First-principles data

| crystal | symmetry | system | method | result | expt. |
|---|---|---|---|---|---|
| quartz (SiO$_2$) | P3$_2$21 | - | GGA-PBEsol | lattice constant a 4.948 Å; lattice constant c 5.441 Å; density 2.594 g/cm³; mean distance to the nearest neighbour 1.621 Å; shortest distance between two atoms 1.621 Å | a = 4.914, c = 5.406 Å (diffraction), density = 2.65 g/cm³ (β-quartz (low-temperature form, trigonal), 293 K) |
| Li3SrGaTe4 | P-43m | Ti substituting for Ga, 1 in 4 | GGA-PBEsol | lattice constant a 6.541 Å; mean distance from the doped site to its 4 nearest neighbours 2.647 Å; change in volume per atom 0.961 % | - |
| MgY2Ge2 | P4/mbm | Lu substituting for Y, 1 in 12 | GGA-PBE | lattice constant a 7.267 Å; lattice constant c 4.244 Å; mean distance from the doped site to its 15 nearest neighbours 3.363 Å; change in volume per atom -0.457 % | - |
| GeSi$_9$ | R3m | - | GGA-PBE | lattice constant a 3.884 Å; lattice constant c 47.57 Å | - |
| Ga6Al2P7As | P3m1 | - | r²SCAN | lattice constant a 3.864 Å; lattice constant c 25.48 Å | - |
| SrAgSeF | P4/nmm | As incorporated on the Se sublattice, 25% As doping | GGA-PBE | lattice constant a 4.200 Å; lattice constant c 9.422 Å; mean distance from the doped site to its 4 nearest neighbours 2.674 Å; change in volume per atom 0.501 % | - |
| Ga$_2$AlInO$_6$ | R3 | Zn incorporated on the Ga sublattice (site 1 of 2), on 1 of 8 sublattice sites | GGA-PBE | lattice constant a 5.155 Å; lattice constant c 13.68 Å; mean distance from the doped site to its 6 nearest neighbours 2.121 Å; change in volume per atom 0.715 % | - |
| α-NaHg | - | Cd incorporated on the Na sublattice (14-fold site), 25% Cd doping | GGA-PBE | lattice constant a 6.988 Å; lattice constant b 10.98 Å; lattice constant c 5.333 Å; mean distance from the doped site to its 14 nearest neighbours 3.441 Å | - |
| NbW$_3$S$_4$Se$_4$ | P3m1 | P incorporated on the Se sublattice (site 2 of 4), 8.33% P doping | PBE+D3(BJ) | lattice constant a 3.235 Å; lattice constant c 24.86 Å; mean distance from the doped site to its 3 nearest neighbours 2.439 Å; change in volume per atom -0.520 % | - |
| CoAl$_7$ | P-1 | Mn incorporated on the Co sublattice, on 1 of 4 sublattice sites | GGA-PBEsol | lattice constant a 2.820 Å; lattice constant b 4.726 Å; lattice constant c 9.108 Å; mean distance from the doped site to its 12 nearest neighbours 2.722 Å; change in volume per atom 0.591 % | - |
| WMo3Se8 | P-6m2 | - | rev-vdW-DF2 | lattice constant a 3.303 Å; lattice constant c 26.08 Å | - |
| chalcopyrite AgAlS2 | I-42d | Se substituting for S, 1 in 16 | GGA-PBEsol | lattice constant a 5.645 Å; lattice constant c 10.48 Å; mean distance from the doped site to its 4 nearest neighbours 2.498 Å; change in volume per atom 0.926 % | - |
| zinc blende InP | - | S incorporated on the P sublattice, on 1 of 16 sublattice sites | GGA-PBE | lattice constant a 5.971 Å; mean distance from the doped site to its 4 nearest neighbours 2.666 Å; change in volume per atom 1.224 % | - |
| demicheleite-(Br) (BiSBr) | Pnma | I substituting for S, 1 in 8 | PBE+D3(BJ) | lattice constant a 8.149 Å; lattice constant b 4.125 Å; lattice constant c 9.971 Å; mean distance from the doped site to its 3 nearest neighbours 3.094 Å; change in volume per atom 4.167 % | - |
| Zn2SeTe | P3m1 | - | GGA-PBEsol | lattice constant a 4.132 Å; lattice constant c 6.793 Å; density 5.577 g/cm³; mean distance to the nearest neighbour 2.488 Å; shortest distance between two atoms 2.438 Å | - |
| rhombohedral NaAsF$_6$ | - | Si incorporated on the As sublattice, on 1 of 4 sublattice sites | GGA-PBEsol | lattice constant a 5.359 Å; lattice constant c 14.11 Å; mean distance from the doped site to its 6 nearest neighbours 1.700 Å; change in volume per atom 1.564 % | - |